{"compound": "CsSrIrH₆", "space_group": "F4̄3m, No. 216", "method": "PET-OMat-S+D3(BJ) (machine-learned potential)", "mean atomic volume [A^3/atom]": 15}
{"compound": "BaTiV₂O₈", "space_group": "C2/m, No. 12", "method": "HSE06", "mean atomic volume [A^3/atom]": 16}
{"compound": "Ti₄Al₃", "space_group": "I4/mmm, No. 139", "method": "rSCAN", "mean atomic volume [A^3/atom]": 16}
{"compound": "rock-salt scandium monosulfide", "system": "uniaxial strain ∥ [110]: +1.2%", "method": "r2SCAN-L", "mean atomic volume [A^3/atom]": 18, "experiment": "unstrained ScS (Fm-3m): volume 17.23 Å³/atom (diffraction)"}
{"compound": "K4GaBr5", "space_group": "I4", "system": "+1% biaxial strain in the (001) plane", "method": "LDA", "mean atomic volume [A^3/atom]": 32}
{"compound": "ordered AuGa₀.₂₅Al₀.₇₅", "space_group": "P4/mmm, No. 123", "method": "MACE-MPA-0 (machine-learned potential)", "mean atomic volume [A^3/atom]": 17}
{"compound": "w-boron nitride", "method": "PBEsol+D3(BJ)", "mean atomic volume [A^3/atom]": 6, "experiment": "BN (F-43m): volume 5.91 Å³/atom (diffraction)"}
{"compound": "AlTaGe", "space_group": "P4/nmm, No. 129", "method": "r2SCAN+SOC", "mean atomic volume [A^3/atom]": 17}
{"compound": "baddeleyite-type hafnium oxide", "method": "AM05", "mean atomic volume [A^3/atom]": 11, "experiment": "volume 11.53 Å³/atom (diffraction)"}
{"compound": "MgPt3Ag2", "space_group": "P-3m1", "method": "r2SCAN", "mean atomic volume [A^3/atom]": 16}
{"compound": "Mg2YPt2", "space_group": "I4/mmm", "method": "AM05", "mean atomic volume [A^3/atom]": 20}
{"compound": "Sc2GeTe4", "space_group": "C2/m", "method": "PBEsol", "mean atomic volume [A^3/atom]": 29}